crystal & symmetry & case & measured & theory & remark & highest phonon wavenumber at q = 0 (without LO–TO splitting) [cm-1] \\
\hline
magnesite (MgCO3) & - & [1-100] axis strained uniaxially by -4.5% & unstrained MgCO3 (R-3c): highest zone-centre phonon = 1446 cm⁻¹ (single crystal, Raman) & DFT-PBEsol & without LO-TO splitting & 1469 \\
HfRhAs & F-43m, No. 216 & in the TiRhAs lattice & - & DFT (r2SCAN) & without LO-TO splitting & 253 \\
Pb2HfTiO6 & R3, No. 146 & - & - & MACE-MPA-0 (machine-learned potential) & doubtful: it relaxed to a cell whose proportions differ from the given one's by over 8%; without LO-TO splitting & 621 \\
W2AuPd3 & Pmm2, No. 25 & [001] axis strained uniaxially by +2.4% & - & DFT-PBEsol & without LO-TO splitting & 215 \\
Si7C & Amm2, No. 38 & - & - & GFN1-xTB (tight binding) & without LO-TO splitting & 509 \\
ordered Si0.5Ge0.5Cl2 & Pmn21, No. 31 & under biaxial strain of +2% in the (100) plane & - & DFT (LDA) & without LO-TO splitting & 606 \\
In2CdF4 & I4/mmm & +3.6% biaxial strain in the (001) plane, other dimensions held & - & rVV10 & without LO-TO splitting & 334 \\
CuAl2Se3Br & Cm, No. 8 & - & - & DFT-PBEsol & without LO-TO splitting & 398 \\
SrLaYAg & P4mm & - & - & DFT-PBEsol & without LO-TO splitting & 131 \\
Ag2Cu2TiTe4 & I-42m, No. 121 & - & - & MACE-MPA-0 (machine-learned potential) & without LO-TO splitting & 236 \\
ZrGeSiN4 & Imma, No. 74 & - & - & DFT-PBEsol & without LO-TO splitting & 864 \\
ordered Ga0.4Al0.6As & Cm, No. 8 & - & - & HSE03 & without LO-TO splitting & 372 \\
FeTaF6 & Fm-3m, No. 225 & [001] axis strained uniaxially by +2% & - & DFT (r2SCAN) & doubtful: the run may have ended in a false, metastable or unconverged electronic or spin state; without LO-TO splitting & 575 \\
Sn2HfS3Se3 & P3m1, No. 156 & - & - & PET-OMat-S+D3(BJ) (machine-learned potential) & without LO-TO splitting & 328 \\
Pb3HgS3Te & Pmm2, No. 25 & - & - & SevenNet-0 (machine-learned potential) & without LO-TO splitting & 191 \\
RbTlIn2Cl4 & P2/m, No. 10 & under biaxial strain of +1.2% in the (010) plane & - & DFT (r2SCAN) & without LO-TO splitting & 147 \\
NbRhPtPd & I-4m2 & - & - & SevenNet-0 (machine-learned potential) & without LO-TO splitting & 163 \\
Cu2Al2Te3S & C2 & on the lattice of Cu2Ga2Te3S & - & PET-OMat-S (machine-learned potential) & without LO-TO splitting & 359 \\
W2MoRu & Fm-3m & on the lattice of Nb2MoRu & - & DFT-PBEsol & without LO-TO splitting & 203 \\
SrNiP & P-6m2, No. 187 & - & - & MACE-MPA-0 (machine-learned potential) & without LO-TO splitting & 277 \\
K2TlAsCl6 & R3, No. 146 & under biaxial strain of -0.8% in the (11-20) plane & - & DFT (r2SCAN) & without LO-TO splitting & 258 \\
Cu2Rh3Al5 & P4/mmm & - & - & MACE-MPA-0 (machine-learned potential) & without LO-TO splitting & 336 \\
BaTe & Pm-3m & - & - & rVV10 & without LO-TO splitting & 70 \\
Hg2Mg2Se3Te & P-4m2 & - & - & DFT (LDA) & without LO-TO splitting & 292 \\